monoclinic NbFeNiAs (P2₁) / r²SCAN+rVV10 / energy of formation -0.28 eV/atom
orthorhombic Ti₃Nb₂Fe₃Ru₂Sb₅(150) (Imm2) / DFT (PBEsol) / surface energy 1.82 J/m2
cubic SrCaSi (F-43m) / LAK / net moment 0.00 μB/atom
orthorhombic Cr₆Se₂S₇ (Pca2₁) / r²SCAN+rVV10 / net moment 1.20 μB/atom
AgZn2InSe4 (I-42m) / r²SCAN+rVV10 / theoretical band gap 0.95 eV
monoclinic iron(III) titanate (Fe₂TiO₅) (Pm) / r²SCAN+U / volume 14.7 Å³/atom; vs observed: Fe2TiO5 (C2/c): volume = 10.43 Å³/atom (diffraction)
hexagonal Ir₆Ge (P6₃/mmc) / DFT (r2SCAN) / energy of formation 0.10 eV/atom
monoclinic ZrCO₄ (C2) / r²SCAN+rVV10 / energy of formation -2.55 eV/atom
chalcopyrite cadmium germanium diarsenide (I-42d) / AFQMC on cohesion (with the RPA's size correction) / cohesive energy by AFQMC 2.88 eV per atom / share of the cohesive energy that comes from correlation 58 %
Sr2MgIn2N4 (Cm) / DFT (r2SCAN) / energy of formation -0.57 eV/atom
monoclinic CrCoNiCuH₄ (Cm) / DFT (r2SCAN) / volume 6.9 Å³/atom
orthorhombic Zr₂TiN₄ (Pnma) / DFT (r2SCAN) / energy of formation -1.73 eV/atom
orthorhombic AlTiNS₂ (Pmmn) / r²SCAN+rVV10 / energy of formation -1.40 eV/atom
monoclinic Mg₃MnScN₄ (P2/c) / hybrid DFT (HSE06) / largest atomic moment 3.09 μB / magnetisation 0.00 T / lead of parallel spins over the best other order -200 meV per magnetic atom
Be3Sb2P4 (P-1) / r²SCAN+rVV10 / density 3.76 g/cm³ / energy above competing phases 68 meV/atom / cohesive energy 3.72 eV/atom
rhombohedral NaFe₄N₄ (R-3m) / DFT (r2SCAN) / largest atomic moment 3.13 μB / magnetisation 0.00 T / size of the spin polarisation at Fermi level 0.00 % / lead of parallel spins over the best other order -476 meV per magnetic atom
monoclinic ferrous orthotitanate (Fe₂TiO₄) (P2/c) / r²SCAN+U / volume 11.2 Å³/atom; vs observed: Fe2TiO4 (Fd-3m): volume = 11.14 Å³/atom (diffraction)
triclinic Sn₃NbTe₅ (P1) / r²SCAN+rVV10 / energy of formation -0.34 eV/atom
triclinic LaNiInRuO₆ (P-1) / r²SCAN+U / volume 11.7 Å³/atom
monoclinic Ga₃P₄ (Cm) / r²SCAN+rVV10 / volume 20.1 Å³/atom
monoclinic PtAu₂O₅ (P2₁/m) / DFT (r2SCAN) / volume 14.4 Å³/atom
monoclinic Ni₃Pd₁₁Sb₂ (C2/m) / DFT (r2SCAN) / density 11.20 g/cm³ / energy above competing phases 38 meV/atom / cohesive energy 4.21 eV/atom / states at Fermi level 0.58 per eV per atom
tetragonal CeCoB₄ (P4/mmm) / hybrid DFT (HSE06) / theoretical band gap 0.00 eV
Ti2CoPd5 (I4/mmm), (110) surface / DFT (r2SCAN) / surface energy 2.04 J/m2